Simulation summary

Q: What does r2SCAN meta-GGA give for tungsten replacing zirconium (W_Zr) in ZrInSeS in No. 160 (sublattice concentration 1/7) (remark: doubtful: the cells may differ in a second way, such as a distortion that only some of them made, so their differences needn't come from the stated change)?
A: The density of electronic states g(E) within roughly 0.4 eV on either side of the Fermi level is 0.375 states/eV per atom.

Q: What does DFT-LDA give for Al substituting for Sn in a sheet of ZrSnS2Se2 (under -0.5% of biaxial strain in its plane, 25% Al)?
A: The density of electronic states g(E) within roughly 0.4 eV on either side of the Fermi level is 0.328 states/eV per atom.

Task: estimate the DFT-LDA result for a neutral vacant palladium site (Vac_Pd) in PdTe4 in No. 2 (30 atoms/cell).
Answer: density of electronic states g(E) within roughly 0.4 eV on either side of the Fermi level 0.545 states/eV per atom

Task: estimate the r2SCAN meta-GGA result for Ir4Pt2Al3Co3 in No. 139 (remark: doubtful: it relaxed to a cell whose proportions differ from the given one's by over 8%).
Answer: density of electronic states g(E) within roughly 0.4 eV on either side of the Fermi level 0.689 states/eV per atom, DOS spin polarization near EF -32.93 %, Hill shear modulus 69.61 GPa, E_VRH 190.0 GPa, highest Gamma-point phonon wavenumber of the calculated cell 337.9 cm-1 and max. atomic spin moment ms 2.147 μB

Q: What does r2SCAN meta-GGA give for La4RuCu2Au in No. 25?
A: The density of electronic states g(E) within roughly 0.4 eV on either side of the Fermi level is 0.761 states/eV per atom, the Hill shear modulus is 16.75 GPa, the E_VRH is 45.93 GPa, the formation energy referenced to the Pmm2 phases of La4RuCu3 and La4RuAu3 is 5.094 meV per atom, the Poisson's ratio from the Hill-averaged bulk and shear moduli is 0.371 and the longitudinal acoustic velocity (polycrystalline average) is 3.204 km/s.

Q: What does r2SCAN+SOC give for gallium replacing antimony (Ga_Sb) (4-fold site) in Sr2PdCu4Sb3 in No. 21 (sublattice concentration 1/9)?
A: The density of electronic states g(E) within roughly 0.4 eV on either side of the Fermi level is 0.288 states/eV per atom.

Task: estimate the r2SCAN meta-GGA result for Co substituting for Pt in fluorite-type PtAl2 in Fm-3m (1 in 8).
Answer: density of electronic states g(E) within roughly 0.4 eV on either side of the Fermi level 0.413 states/eV per atom

Q: What does HSE06 hybrid DFT give for a neutral P interstitial in La4SbP2Se in P2/m (32-atom cell)?
A: The density of electronic states g(E) within roughly 0.4 eV on either side of the Fermi level is 0.271 states/eV per atom.

Q: What does r2SCAN+rVV10 give for a neutral vacant nitrogen site (Vac_N) (next to 3 Hf and 3 Zr) in ordered Hf0.25Zr0.5Ti0.25N in No. 156 (32 atoms/cell)?
A: The density of electronic states g(E) within roughly 0.4 eV on either side of the Fermi level is 0.329 states/eV per atom.

Q: What does HSE06 hybrid DFT give for tungsten replacing manganese (W_Mn) in CrMnFeGa in No. 216 (sublattice concentration 1/8)?
A: The density of electronic states g(E) within roughly 0.4 eV on either side of the Fermi level is 0.338 states/eV per atom.

Q: What does r2SCAN meta-GGA give for a neutral vacant silver site (Vac_Ag) in Mg4Ag3 in No. 148 (28 atoms/cell) (remark: doubtful)?
A: The density of electronic states g(E) within roughly 0.4 eV on either side of the Fermi level is 0.316 states/eV per atom.

Q: What does r2SCAN+SOC give for Y4P3Se in No. 139?
A: The density of electronic states g(E) within roughly 0.4 eV on either side of the Fermi level is 0.220 states/eV per atom.

Q: What does r2SCAN+D3(BJ)-ATM+SOC give for Au7Bi in No. 225?
A: The density of electronic states g(E) within roughly 0.4 eV on either side of the Fermi level is 0.337 states/eV per atom.

Q: What does HSE06 hybrid DFT give for arsenic replacing silicon (As_Si) in Ti2RhSi2 in No. 127 (sublattice concentration 1/12)?
A: The density of electronic states g(E) within roughly 0.4 eV on either side of the Fermi level is 0.298 states/eV per atom.

Q: What does r2SCAN meta-GGA give for Al12Si in No. 204 (remark: doubtful)?
A: The density of electronic states g(E) within roughly 0.4 eV on either side of the Fermi level is 0.411 states/eV per atom.

Task: estimate the HSE06 hybrid DFT result for TiPt3Ag2 in No. 10.
Answer: density of electronic states g(E) within roughly 0.4 eV on either side of the Fermi level 0.320 states/eV per atom

Q: What does HSE06+D3(BJ) give for Ga16TaTe15 in No. 156?
A: The density of electronic states g(E) within roughly 0.4 eV on either side of the Fermi level is 0.110 states/eV per atom.

Task: estimate the PBEsol+D3(BJ) result for Ba2AgZn3Sb4 in No. 21.
Answer: density of electronic states g(E) within roughly 0.4 eV on either side of the Fermi level 0.251 states/eV per atom

Q: What does optB86b-vdW give for a neutral vacant hafnium site (Vac_Hf) (9-fold site) in Hf2TaMoSi2 in No. 31 (24 atoms/cell)?
A: The density of electronic states g(E) within roughly 0.4 eV on either side of the Fermi level is 0.492 states/eV per atom.

Task: estimate the HSE06 hybrid DFT result for BaCu2In in R-3m.
Answer: density of electronic states g(E) within roughly 0.4 eV on either side of the Fermi level 0.432 states/eV per atom

Task: estimate the r2SCAN+SOC result for a neutral vacant indium site (Vac_In) (next to 6 In, 4 Ti and 2 Zr) in ZrTi2In5 in No. 139 (32 atoms/cell).
Answer: density of electronic states g(E) within roughly 0.4 eV on either side of the Fermi level 0.606 states/eV per atom

Q: What does r2SCAN+SOC give for Ir14PtAl3 in No. 6 (two solute atoms far from each other)?
A: The density of electronic states g(E) within roughly 0.4 eV on either side of the Fermi level is 0.804 states/eV per atom.

Q: What does HISS give for La substituting for Y in CaYIn6 in P4/mmm (1 in 4)?
A: The density of electronic states g(E) within roughly 0.4 eV on either side of the Fermi level is 0.391 states/eV per atom.

Q: What does DFT (PBEsol) give for bismuth replacing germanium (Bi_Ge) (next to 5 Ge, 2 Ta and 3 W) in Ta2WGe6 in No. 21 (sublattice concentration 1/24)?
A: The density of electronic states g(E) within roughly 0.4 eV on either side of the Fermi level is 0.354 states/eV per atom.

Q: What does BLYP give for Ca4In3 in No. 148?
A: The density of electronic states g(E) within roughly 0.4 eV on either side of the Fermi level is 0.553 states/eV per atom.

Task: estimate the TM result for Ba2IrAgN in No. 123.
Answer: density of electronic states g(E) within roughly 0.4 eV on either side of the Fermi level 0.387 states/eV per atom

Task: estimate the r2SCAN meta-GGA result for ordered In0.75Al0.25As in No. 166.
Answer: density of electronic states g(E) within roughly 0.4 eV on either side of the Fermi level 0.444 states/eV per atom

Q: What does r2SCAN meta-GGA give for iridium replacing rhodium (Ir_Rh) in CrFeRh4Ga2 in No. 123 (sublattice concentration 1/16)?
A: The density of electronic states g(E) within roughly 0.4 eV on either side of the Fermi level is 0.451 states/eV per atom, the DOS spin polarization near EF is 46.38 %, the total magnetic moment per cell is 32.06 μB and the max. atomic spin moment ms is 3.452 μB.

Experimentally, TiSi2 (Fddd) has a shear modulus of 116.9 GPa (single crystal, Hill average of Nakamura's measured elastic constants), a Young's modulus of 255.6 GPa (ceramic, 293 K, hot pressed, grain size 20-30 um), a Poisson's ratio of 0.24, a longitudinal speed of sound of 8.629 km/s (single crystal, Hill average of Nakamura's measured single-crystal elastic constants) and a transverse speed of sound of 5.34 km/s (at room temperature, from the elastic constants, on a single crystal).
Q: What does DFT (PBEsol) give for TiSi2 (titanium disilicide) in No. 11?
A: The density of electronic states g(E) within roughly 0.4 eV on either side of the Fermi level is 0.285 states/eV per atom, the Hill shear modulus is 115.8 GPa, the E_VRH is 272.7 GPa, the Poisson's ratio from the Hill-averaged bulk and shear moduli is 0.178, the longitudinal acoustic velocity (polycrystalline average) is 8.447 km/s and the isotropic aggregate VS is 5.287 km/s.

Q: What does DFT (PBEsol) give for Eu2Zn3In in No. 8 (remark: doubtful)?
A: The density of electronic states g(E) within roughly 0.4 eV on either side of the Fermi level is 2.258 states/eV per atom.

Task: estimate the HSE06 hybrid DFT result for aluminum replacing manganese (Al_Mn) (4-fold site) in CuMn5S8 in No. 119 (sublattice concentration 1/10).
Answer: density of electronic states g(E) within roughly 0.4 eV on either side of the Fermi level 0.300 states/eV per atom, DOS spin polarization near EF 97.87 %, total magnetic moment per cell 26 μB and max. atomic spin moment ms 4.028 μB

Task: estimate the r2SCAN meta-GGA result for a neutral vacant zinc site (Vac_Zn) (7-fold site) in Ca3RhZn3 in No. 2 (28 atoms/cell).
Answer: density of electronic states g(E) within roughly 0.4 eV on either side of the Fermi level 0.569 states/eV per atom